Calculated properties

When trigonal Ge1 Sc2 Se1 in #156 is calculated with r²SCAN, the mean atomic volume is 21.2 Å^3/atom.

We ran SevenNet-0 (machine-learned potential) on cubic Ca6 In2 O1 in #225 (-1% equibiaxial strain in (110)) and found that its mean atomic volume is 28.2 Å^3/atom.

When hexagonal Ga1 O7 Sc1 Zn4 in #194 is calculated with r²SCAN, the mean atomic volume is 11.6 Å^3/atom.

When orthorhombic C1 O2 in #62 is calculated with PET-MAD-S 1.6+D3(BJ) (machine-learned potential), the mean atomic volume is 14.2 Å^3/atom. As measured, C1 O2 (Pa-3) has a volume of 14.82 Å³/atom (150 K, diffraction).

We ran r²SCAN on Ni3Co in P63/mmc (+2.4% biaxial strain in the (0001) plane) and found that its mean atomic volume is 10.9 Å^3/atom.

When Zr3Co4Ge4 in Immm is calculated with SevenNet-l3i5 (machine-learned potential), the mean atomic volume is 15.2 Å^3/atom.

We ran PET-OMat-S (machine-learned potential) on rhombohedral Lu2 S1 Te1 in #166 and found that its mean atomic volume is 23.4 Å^3/atom.

We ran r²SCAN on trigonal Al4 In2 P3 Sb3 in #156 (-1% equibiaxial strain in (0001)) and found that its mean atomic volume is 26.1 Å^3/atom.

When trigonal Cu1 O2 Zn1 in #156 (uniaxially strained by -1% along [11̄00]) is calculated with vdW-DF-cx, the mean atomic volume is 11.7 Å^3/atom.

We ran r2SCAN+D3(BJ) on orthorhombic Cr1 Ru1 Te1 in #63 (at a pressure of 4 GPa) and found that its mean atomic volume is 18.4 Å^3/atom.

We ran GGA-PBEsol on orthorhombic Ga2 La1 Pd2 Pt1 in #65 (-2.4% equibiaxial strain in (010)) and found that its mean atomic volume is 17.4 Å^3/atom.

When Zr3Ru3Si2Ge in P-62m (P-62m order with 50% unlike pairs) is calculated with r²SCAN, the mean atomic volume is 16.2 Å^3/atom.